* B1 RbF, (0 0 1) face, d_slab = 11.5 Å: HSE06@PBE calculated band gap 6.74 eV [expt.: bulk RbF (Fm-3m): band gap = 10.3 eV]
* Ta2MoC3 [C2/m]: DFT-r2SCAN density of states within about 0.4 eV of the Fermi level 0.385 states/eV per atom
* tantalum molybdenum nitride (TaMoN₂) [P3̄m1], neutral Ta-on-Mo antisite defect (Ta_Mo), relative to the pure elements, supercell of 36 atoms: SevenNet-0 (machine-learned potential) defect formation energy -1.17 eV
* TaWSe₃Te [P3m1], neutral W vacancy defect (v_W), relative to the pure elements, supercell of 24 atoms: SevenNet-0 (machine-learned potential) (remark: doubtful: it includes the strain energy of another functional's geometry) defect formation energy 2.49 eV
* tin nitride (Sn₃N₄) [P31c], neutral N vacancy defect (v_N) (site 4 of 4), 28-atom supercell, Sn-rich conditions: LAK (remark: doubtful: it includes the strain energy of another functional's geometry) defect formation energy 2.04 eV
* IrTe2 [P-3m1], Sb substituting for Te, 1 in 18: PET-OMAD-S (machine-learned potential) (remark: doubtful: it includes the strain energy of another functional's geometry) substitution energy 0.20 eV
* GaInSbAs [R3m], (112̄0) face, d_slab = 6.5 Å: DFT-PBEsol surface energy 0.57 J/m²
* BeZn3S3Se [P3m1], (11-20) surface, 9.4 Å film: HSE03 ionization potential 6.28 eV